We ran hybrid DFT (HSE06) on AlZn2NaSe4 in R-3m and found that its calculated band-gap energy is 2.66 eV.

When Cu3Tl2O4 in C2/m is calculated with hybrid DFT (HSE06), the calculated band-gap energy is 2.01 eV.

We ran hybrid DFT (HSE06) on Li2ZrSiO5 in P4/nmm and found that its calculated band-gap energy is 6.54 eV.

When HgNaKTe2 in P2/m is calculated with hybrid DFT (HSE06), the calculated band-gap energy is 1.26 eV.

We ran DFT (r2SCAN) on Ag2Y2SnTe5 in R3m (no spin) and found that its calculated band-gap energy is 0.99 eV.

We ran hybrid DFT (HSE06) on NaAsSe2 in Cc and found that its calculated band-gap energy is 1.67 eV. Experiment gives NaAsSe2 (Pc) a band gap of 1.75 eV (powder, optical absorption edge).

We ran DFT (r2SCAN) on GdCoP in I41md and found that its calculated band-gap energy is 0.00 eV.

We ran PBE+D3 on S5Cl6O4 in C2 and found that its calculated band-gap energy is 1.92 eV.

When Lu2PbSe4 in I41/amd is calculated with HSE06+D3, the calculated band-gap energy is 1.64 eV.

We ran hybrid DFT (HSE06) on IrSnS in P21/c and found that its calculated band-gap energy is 1.05 eV.

We ran hybrid DFT (HSE06) on OsK2O2Cl4 in I4/mmm and found that its calculated band-gap energy is 3.34 eV.

When NbAlO4 in Cmcm is calculated with DFT (PBE), the calculated band-gap energy is 3.72 eV.